Simulation summary

## hexagonal La2O2S (P-3m1)
vdW-DF2 results
energy of formation: -3.48 eV per atom
measured: formation enthalpy = -1724 kJ/mol (powder, average of compiled experimental values)

## monoclinic KYbSiS4 (P21)
RPBE results
energy of formation: -1.21 eV per atom

## monoclinic CaCuP2O7 (P21/c)
DFT-LDA results
remark: of the electrons alone, at long wavelengths
refractive index: 1.95
birefringence: 0.219

## cubic antiperovskite MgNi3C
MS2 results
energy of formation: -0.01 eV per atom

## NaCl-type potassium iodide
vdW-DF3-opt2 results
volume: 42.6 Å³ per atom
measured: volume = 43.78 Å³/atom (diffraction)

## BiMnO3 (C2/c)
r²SCAN+D4 results
energy of formation: -1.73 eV per atom

## orthorhombic osmium diboride
vdW-DF2 results
energy of formation: -0.09 eV per atom

## rhombohedral YFe3 (R-3m)
HSE results
volume: 16.9 Å³ per atom

## rock-salt ytterbium(III) phosphide
r²SCAN results
energy of formation: -1.44 eV per atom

## tetragonal cerium dicarbide
BLYP results
energy of formation: -0.28 eV per atom
measured: formation enthalpy = -97.1 kJ/mol (tetragonal, 298 K)

## cadmoindite (cadmium thioindate)
BEEF-vdW results
volume: 24.2 Å³ per atom
measured: volume = 22.48 Å³/atom (diffraction)

## CoTiO3 (R-3)
GGA-PBE results
lattice constant a: 5.064 Å
lattice constant c: 13.998 Å
measured: a = 5.066, c = 13.918 Å (ilmenite type, 298 K, X-ray diffraction)

## orthorhombic samarium monoaluminate
r²SCANh results
electronic permittivity: 3.95

## cubic barium difluoride
PBE+D3 results
remark: of the electrons alone, at long wavelengths
refractive index: 1.54
birefringence: 0.000
measured: refractive index = 1.5 (emission peak 310 nm)

## rock-salt sodium hydride
PBE+D3 results
volume: 13.1 Å³ per atom
measured: volume = 14.53 Å³/atom (diffraction)

## tetragonal Hf3Ge2 (P4/mbm)
r²SCANh results
lattice constant a: 7.108 Å
lattice constant c: 3.707 Å
measured: a = 7.06, c = 3.72 Å (U3Si2 type)